{"compound": "Nb5Ag", "space_group": "#65", "method": "r²SCAN", "cell length a [Å]": 4.687, "unit-cell parameter b [Å]": 13.54, "c-axis length [Å]": 3.374, "crystal density [g/cm³]": 8.878, "mean distance to the closest neighbouring atom [Å]": 2.797, "minimum first-shell distance around Nb [Å]": 2.775}
{"compound": "wurtz-stannite Ag2CdSiS4", "system": "-1.2% biaxial strain in the (010) plane", "method": "r²SCAN", "cell length a [Å]": 7.557, "unit-cell parameter b [Å]": 7.149, "c-axis length [Å]": 6.527, "crystal density [g/cm³]": 4.563, "mean distance to the closest neighbouring atom [Å]": 2.278, "minimum first-shell distance around Si [Å]": 2.125, "observed": "Ag2CdSiS4 (Pmn21): a = 7.957 Å (single crystal, 294 K, single-crystal X-ray diffraction, on the paper's own axes)"}
{"compound": "LiGe2H3O5", "space_group": "#1", "method": "r²SCAN", "cell length a [Å]": 2.994, "c-axis length [Å]": 7.414, "crystal density [g/cm³]": 2.826, "mean distance to the closest neighbouring atom [Å]": 1.374}
{"compound": "Ba2ZrPdO6", "space_group": "Fm-3m", "method": "r²SCAN", "cell length a [Å]": 8.191, "crystal density [g/cm³]": 6.869, "mean distance to the closest neighbouring atom [Å]": 2.197}
{"compound": "SiC", "space_group": "#136", "method": "HSE06", "cell length a [Å]": 5.282, "c-axis length [Å]": 3.073, "crystal density [g/cm³]": 3.106, "mean distance to the closest neighbouring atom [Å]": 1.857, "observed": "SiC (α (6H), P63mc): density 3.2 g/cm³"}
{"compound": "MgRh5", "space_group": "#155", "system": "at 12 GPa", "method": "r²SCAN", "cell length a [Å]": 4.649, "c-axis length [Å]": 12.86, "crystal density [g/cm³]": 11.15, "mean distance to the closest neighbouring atom [Å]": 2.616, "minimum first-shell distance around Mg [Å]": 2.645, "first-shell Mg bond distance (max.) [Å]": 2.684}
{"compound": "Hf2TiS6", "space_group": "#164", "method": "r2SCAN+D3(BJ)", "cell length a [Å]": 3.563, "c-axis length [Å]": 17.43, "crystal density [g/cm³]": 5.174, "mean distance to the closest neighbouring atom [Å]": 2.502}
{"compound": "Ga5AlN6", "space_group": "#156", "method": "r²SCAN", "cell length a [Å]": 3.170, "c-axis length [Å]": 15.46, "crystal density [g/cm³]": 5.673, "mean distance to the closest neighbouring atom [Å]": 1.930}
{"compound": "Sn3TeSe8", "space_group": "#166", "method": "r2SCAN+rVV10", "cell length a [Å]": 7.704, "c-axis length [Å]": 18.90, "crystal density [g/cm³]": 5.721, "mean distance to the closest neighbouring atom [Å]": 2.725}
{"compound": "YGaN2", "space_group": "#122", "method": "r²SCAN", "cell length a [Å]": 5.459, "c-axis length [Å]": 7.138, "crystal density [g/cm³]": 5.828, "mean distance to the closest neighbouring atom [Å]": 2.052}
{"compound": "NiCu4", "space_group": "#87", "system": "-1.2% biaxial strain in the (001) plane", "method": "r²SCAN", "cell length a [Å]": 5.537, "c-axis length [Å]": 3.621, "crystal density [g/cm³]": 9.361, "mean distance to the closest neighbouring atom [Å]": 2.470, "minimum first-shell distance around Cu [Å]": 2.469, "first-shell Cu bond distance (max.) [Å]": 2.526}
{"compound": "Ru2RhNiAl4", "space_group": "#25", "system": "-1% uniaxial strain along [100]", "method": "r²SCAN", "cell length a [Å]": 2.979, "unit-cell parameter b [Å]": 4.145, "c-axis length [Å]": 8.319, "crystal density [g/cm³]": 7.625, "mean distance to the closest neighbouring atom [Å]": 2.519, "minimum first-shell distance around Rh [Å]": 2.500}